compound, space group, system, functional, remark, result, experiment
GaAlO3, R32, -, PBE+D3, -, calculated widest gap near the Fermi level 4.020 eV; calculated gap between filled and empty levels 4.020 eV, "GaAlO3 (alloy, R-3c): band gap 6.45 eV (film, XPS energy-loss onset)"
CdBiS2Br, #12, -, HSE03, -, calculated widest gap near the Fermi level 2.426 eV; calculated gap between filled and empty levels 2.426 eV, -
SrWO4, #141, "vanadium substituting for tungsten, 25% V", r2SCANh, -, calculated widest gap near the Fermi level 3.926 eV; calculated gap between filled and empty levels 0.967 eV; net spin moment of the cell 1 μB; largest spin moment on one atom 0.257 μB, -
SiC, #119, "neutral carbon monovacancy, under +1% of biaxial strain in the (001) plane, 32-atom cell", RPBE, -, calculated widest gap near the Fermi level 1.287 eV; calculated gap between filled and empty levels 0.000 eV, undoped SiC (phase not stated): band gap 3.1 eV (polytype with 50% hexagonality)
bct C, #139, -, DFT (LDA), -, calculated widest gap near the Fermi level 2.247 eV; calculated gap between filled and empty levels 2.247 eV, C (phase not stated): band gap 5.47 eV (300 K)
Ge3SSeTe, #156, "neutral tellurium monovacancy, 24-atom cell", HSE06@PBE, -, calculated widest gap near the Fermi level 0.667 eV; calculated gap between filled and empty levels 0.667 eV, -
Mo4Se4TeS3, #8, "arsenic substituting for selenium (site 1 of 4), 1 in 8", DFT (LDA), -, calculated widest gap near the Fermi level 0.388 eV; calculated gap between filled and empty levels 0.000 eV, -
ordered Hf0.75Zr0.25O2, #1, "neutral oxygen monovacancy (site 1 of 8), 24-atom cell", HSE06@PBE, -, calculated widest gap near the Fermi level 3.214 eV; calculated gap between filled and empty levels 2.135 eV, -
ordered MoS0.75Se1.25, #156, "neutral sulfur self-interstitial, 36-atom cell", HSEsol, -, calculated widest gap near the Fermi level 0.230 eV; calculated gap between filled and empty levels 0.230 eV, -
rhombohedral Ca3SiO5, -, "arsenic substituting for oxygen (site 1 of 9), 1 in 15", DFT-PBEsol, -, calculated widest gap near the Fermi level 2.723 eV; calculated gap between filled and empty levels 0.000 eV, -
SnGeSi2O8, Pmmm, "neutral Ge-on-Si antisite (site 2 of 2), 36-atom cell", DFT-PBEsol, -, calculated widest gap near the Fermi level 2.154 eV; calculated gap between filled and empty levels 2.154 eV, -
cubic Lu2O3, -, "neutral oxygen monovacancy, 40-atom cell", DFT (r2SCAN), -, calculated widest gap near the Fermi level 2.513 eV; calculated gap between filled and empty levels 1.630 eV, undoped Lu2O3 (Ia-3): band gap 5.5 eV (optical edge)
SnPS3, -, sheet, HSE06@PBE, -, calculated widest gap near the Fermi level 2.319 eV; calculated gap between filled and empty levels 2.319 eV, -
BeZn3S4, P3m1, "P substituting for S (site 2 of 4), 1 in 16", DFT (r2SCAN), -, calculated widest gap near the Fermi level 3.037 eV; calculated gap between filled and empty levels 0.000 eV, -
ordered In0.5Ga0.5Te, -, "neutral tellurium monovacancy (next to 3 Ga) in a sheet, 36-atom cell", PBE+D4, -, calculated widest gap near the Fermi level 0.499 eV; calculated gap between filled and empty levels 0.499 eV, -
ordered In0.5Al1.5O3, #146, "germanium substituting for aluminum (site 2 of 3), 1 in 12", DFT-PBE, -, calculated widest gap near the Fermi level 2.814 eV; calculated gap between filled and empty levels 0.000 eV, -
MgZn2O3, R3, "Cl substituting for O (site 3 of 4), 8.33% Cl", optB88-vdW, -, calculated widest gap near the Fermi level 1.520 eV; calculated gap between filled and empty levels 0.000 eV, "MgZn2O3 (alloy, P63mc): band gap 3.99 eV (film, optical transmission)"
ScBi2AlO6, #146, "neutral lithium interstitial defect, 40-atom cell", DFT-PBEsol, -, calculated widest gap near the Fermi level 2.660 eV; calculated gap between filled and empty levels 0.000 eV, -
ordered CdS0.2Se0.8, #44, "neutral sulfur-on-selenium antisite defect (site 2 of 2), 30-atom cell", DFT-PBE, -, calculated widest gap near the Fermi level 0.574 eV; calculated gap between filled and empty levels 0.574 eV, -
LiGaS2, #156, "neutral gallium monovacancy, 36-atom cell", HSEsol, -, calculated widest gap near the Fermi level 1.341 eV; calculated gap between filled and empty levels 0.566 eV; largest spin moment on one atom 0.830 μB, "undoped LiGaS2 (orthorhombic Pna21): band gap 4.15 eV (single crystal, optical absorption)"
Ga3YN4, P-43m, "Co substituting for Y, 1 in 4", rVV10, -, calculated widest gap near the Fermi level 0.479 eV; calculated gap between filled and empty levels 0.000 eV, -
ordered Mo0.5W0.5O3, #99, "niobium substituting for molybdenum, 1 in 4", PW91, -, calculated widest gap near the Fermi level 0.418 eV; calculated gap between filled and empty levels 0.000 eV, -
Sc3In3AlN7, #8, "neutral nitrogen monovacancy (next to 2 Al, 3 In and 1 Sc), 28-atom cell", DFT-PBE, -, calculated widest gap near the Fermi level 0.726 eV; calculated gap between filled and empty levels 0.000 eV, -
ZrSn2S5Se, #156, "phosphorus substituting for selenium, 1 in 4", PBE0, doubtful, calculated widest gap near the Fermi level 0.553 eV; net spin moment of the cell 1 μB; largest spin moment on one atom 0.237 μB, -